Computed values

L10 NiCu, +1.5% biaxial strain in the (100) plane; DFT-PBE; lattice constant c 3.661 Å; density 8.817 g/cm³; mean distance to the nearest neighbour 2.475 Å; shortest distance from Ni to its first shell of neighbours 2.475 Å; longest distance from Ni to its first shell of neighbours 2.549 Å
ZrCrMnOs [I-4m2]; PET-OMat-S (machine-learned potential); bulk modulus 173 GPa
Hf3TiNb2N6 [C2/m], +3% uniaxial strain along [001]; TPSS; density of states within about 0.4 eV of the Fermi level 0.360 states/eV per atom
VTaO4 [I-4m2], spins alternating (101) planes; DFT-PBEsol; volume 12 Å³ per atom
cubic double perovskite Ba2CaOsO6, at 3 GPa; MACE-MPA-0 (machine-learned potential); volume 15 Å³ per atom; vs experiment: Ba2CaOsO6 (Fm-3m) at ambient pressure: volume 14.60 Å³/atom (diffraction)
BaPO3 [P21/c], +3% uniaxial strain along [100], other dimensions held; DFT-PBEsol; electron effective mass 1.23 electron masses
AuAg9In2 [Cmmm], at 12 GPa; DFT-r2SCAN; longest distance from In to its first shell of neighbours 2.893 Å; change in volume -8.828 %
Ru2CuAl [Pmn21]; DFT-PBEsol; density of states within about 0.2 eV of the Fermi level 0.931 states/eV per atom